DFT results

GFN1-xTB (tight binding) run on w-BN (space group P63mc), +2.4% uniaxial strain along [11-20] finished: atomic volume = 6.0 Å³/atom; vs experiment: unstrained BN (F-43m): volume = 5.91 Å³/atom (diffraction)
DFT-r2SCAN run on MgZn3S3Se (space group Amm2, #38), -2% biaxial strain in the (001) plane finished: wavenumber of the lowest-lying optical phonon at the Brillouin zone centre (negative if imaginary) = 63.01 cm⁻¹, mean high-frequency relative permittivity = 5.210, zero-frequency electronic refractive index (directional average) = 2.283
PBE0-1/3 run on SrCo2P2 (space group P3_221, #154) finished: calculated E_gap = 1.63 eV
SCAN+rVV10 run on Ba4H4IBr3 (space group I4mm, #107) finished: conduction-band effective mass = 0.51 m0
DFT-PBEsol run on MgZnCd2Te4 (space group Cm) finished: B0 = 42 GPa
evGW0@PBEsol run on CaTl2I4 (space group C2/m, #12), -3.6% uniaxial strain along [010] finished: calculated E_gap = 3.77 eV
DFT-r2SCAN run on dilithium peroxide (space group P-62m, #189), at 9 GPa finished: change in cell volume = -8.667 %
DFT-r2SCAN run on CsNaCd2Sb2 (space group P-3m1, #164) finished: atomic volume = 32.9 Å³/atom
N12 run on Nb3C2P (space group P63/mmc) finished: near-Fermi-level density of states (DOS, window half-width ≈ 0.4 eV) = 0.430 states/eV per atom
AM05 run on Mg3CdO4 (space group Imm2, #44) finished: calculated Eg^dir = 2.107 eV
HSE12s+SOC run on RbTlSe (space group R3m, #160) finished: wavenumber of the lowest-lying optical phonon at the Brillouin zone centre (negative if imaginary) = 59.93 cm⁻¹
r2SCAN+rVV10 run on SrPbHg2O2S2 (space group P3m1, #156) finished: wavenumber of the lowest-lying optical phonon at the Brillouin zone centre (negative if imaginary) = 14.58 cm⁻¹